{"formula": "NaMgF3", "sg": "Pnma", "xc": "r²SCAN", "bulk modulus [GPa]": 78, "measured": "bulk modulus = 75.6 GPa (single crystal, Brillouin scattering)"}